Computed values

DFT-PBEsol gives AlNiP (P-6m2) (using the MgNiP cell parameters) (remark: without LO-TO splitting) an ω_max(Γ) of 396 cm-1. optB88-vdW gives CsCN (Pmmn) (remark: without LO-TO splitting) an ω_max(Γ) of 2077 cm-1. DFT-PBEsol gives YAlO3 (Pnma) (remark: without LO-TO splitting) an ω_max(Γ) of 716 cm-1. DFT (r2SCAN) gives PdNi2InSb (P3m1) (at 2.5 gigapascals) (remark: without LO-TO splitting) an ω_max(Γ) of 279 cm-1. hybrid DFT (HSE06) gives Ti4Nb3 (R-3m) (remark: without LO-TO splitting) an ω_max(Γ) of 296 cm-1. DFT (r2SCAN) predicts that ordered Mg0.25Cd0.75O (P-43m) (+0.75% axial strain in the [110] direction) (remark: without LO-TO splitting) has an ω_max(Γ) of 503 cm-1. r²SCAN+rVV10 predicts that Ge3Te4 (R-3m) (remark: without LO-TO splitting) has an ω_max(Γ) of 203 cm-1. PET-OMat-S (machine-learned potential) gives ordered InP0.4As0.4Sb0.2 (I-4m2) (remark: without LO-TO splitting) an ω_max(Γ) of 286 cm-1. DFT-PBEsol predicts that SrMgTl2 (Fm-3m) (remark: without LO-TO splitting) has an ω_max(Γ) of 138 cm-1. DFT-PBEsol predicts that LuTlS2 (R-3m) (remark: without LO-TO splitting) has an ω_max(Γ) of 277 cm-1. DFT (r2SCAN) predicts that cubic In2O3 (-1.5% isotropic strain within the (111) plane) (remark: without LO-TO splitting) has an ω_max(Γ) of 640 cm-1. In the lab, unstrained In2O3 (cubic bixbyite, Ia-3) shows a highest zone-centre phonon of 628 cm⁻¹ (powder, 300 K, Raman scattering). GFN1-xTB (tight binding) gives ordered GaP0.4As0.4Sb0.2 (R3m) (remark: without LO-TO splitting) an ω_max(Γ) of 334 cm-1. DFT (r2SCAN) predicts that In3P2As (Pmm2) (remark: without LO-TO splitting) has an ω_max(Γ) of 332 cm-1. hybrid DFT (HSE06) gives BaRh2Sn (R-3m) (+0.75% axial strain in the [0001] direction) (remark: without LO-TO splitting) an ω_max(Γ) of 207 cm-1. DFT-PBEsol gives Sc2Ni2Si (Immm) (-2.25% isotropic strain within the (001) plane) (remark: without LO-TO splitting) an ω_max(Γ) of 436 cm-1. PET-MAD-S 1.6 (machine-learned potential) gives RhAsSe (Pca2_1) (remark: without LO-TO splitting) an ω_max(Γ) of 275 cm-1. DFT (r2SCAN) predicts that PbS (P2_1/m) (remark: without LO-TO splitting) has an ω_max(Γ) of 263 cm-1. Experimentally, PbS (Fm-3m) has a highest zone-centre phonon of 65 cm⁻¹ (at 300 K). DFT-PBEsol gives Cu3ScS4 (Cmmm) (remark: without LO-TO splitting) an ω_max(Γ) of 339 cm-1. DFT (r2SCAN) gives MgHg2Zn3Te6 (P3m1) (-3.6% strain along [0001], no Poisson relaxation) (remark: without LO-TO splitting) an ω_max(Γ) of 289 cm-1. DFT (r2SCAN) predicts that V4CrFe (P4/mmm) (-1% biaxial strain in the (001) plane) (remark: without LO-TO splitting) has an ω_max(Γ) of 354 cm-1. hybrid DFT (HSE06) gives In5Al2P4As3 (R3m) (+0.8% isotropic strain within the (0001) plane) (remark: without LO-TO splitting) an ω_max(Γ) of 438 cm-1. HSE06+D3(BJ) predicts that MgBiSbF12 (P1) (+1.5% isotropic strain within the (001) plane) (remark: without LO-TO splitting) has an ω_max(Γ) of 707 cm-1. MACE-MPA-0 (machine-learned potential) gives AuCuGa2O4 (P-6m2) (at 4 gigapascals) (remark: without LO-TO splitting) an ω_max(Γ) of 660 cm-1. DFT-PBEsol predicts that GaIn3As2BiSb (Cm) (remark: without LO-TO splitting) has an ω_max(Γ) of 235 cm-1.